Simulation summary

alpha-N (Pa-3), applied [001]–[110] shear of +0.75%
functional: HSE06+D3(BJ)
computed Eg (direct): 9.463 eV
observed: N2 (Pa-3): optical gap = 8.5 eV (film, 6 K, VUV absorption)

YNiAl4Sn2 (R-3m), lattice parameters set to YNiAl4Ge2 values
functional: DFT (r2SCAN)
average DOS within approximately ±0.2 eV of the Fermi level: 0.190 states/eV per atom

CuAsN2 (I-42d), lattice parameters set to CuPN2 values
functional: hybrid DFT (HSE06)
computed Eg (direct): 2.662 eV

CH4N2Se (P21212), under 2 GPa
functional: DFT (LDA)
CBM effective mass: 1.15 m0